crystal & space group & system & method & calculated band gap [eV] & observed \\
\hline
Ta2O5 & #15 & - & DFT-HSE06 & 3.9 & Ta2O5 (phase not stated): band gap = 4.0 eV \\
Sr7PbS8 & #225 & - & DFT-HSE06 & 3.3 & - \\
CdZn2SiAs2S2 & P-4m2 & - & G0W0 with spin-orbit coupling & 1.4 & - \\
K2B3N4H & P21/c & - & DFT-HSE06 & 3.3 & - \\
NaGdBr4 & P2/c & - & DFT-HSE06 & 5.1 & - \\
Sr2BiAlS5 & Pnma & - & DFT-HSE06 & 3.2 & - \\
Ba5Sc2Hf2O11F2 & #139 & - & DFT-HSE06 & 5.2 & - \\
Ag2CuSbS4 & #121 & - & DFT-HSE06 & 0.7 & - \\
chrysoberyl (BeAl2O4) & - & start: r²SCAN & GW (G₀W₀@r2SCAN) & 10.0 & band gap = 9.0 eV (chrysoberyl, single crystal) \\
AlCrO3 & #155 & - & DFT-HSE06 & 5.1 & - \\
Lu3As5O12 & #146 & - & DFT-HSE06 & 5.0 & - \\
ZnV2O6 & #12 & - & DFT-HSE06 & 4.2 & band gap = 2.09 eV (powder, diffuse reflectance) \\
zinc-blende MgSe & #216 & - & DFT-HSE06 & 3.7 & band gap = 4.0 eV (zincblende) \\
SnO(SO4) & C2/c & - & DFT-HSE06 & 4.3 & - \\
Dion–Jacobson RbLaTa2O7 & - & - & r2SCANh & 3.7 & band gap = 3.88 eV (powder, diffuse reflectance) \\
BaYHO2 & #123 & - & DFT-HSE06 & 3.8 & - \\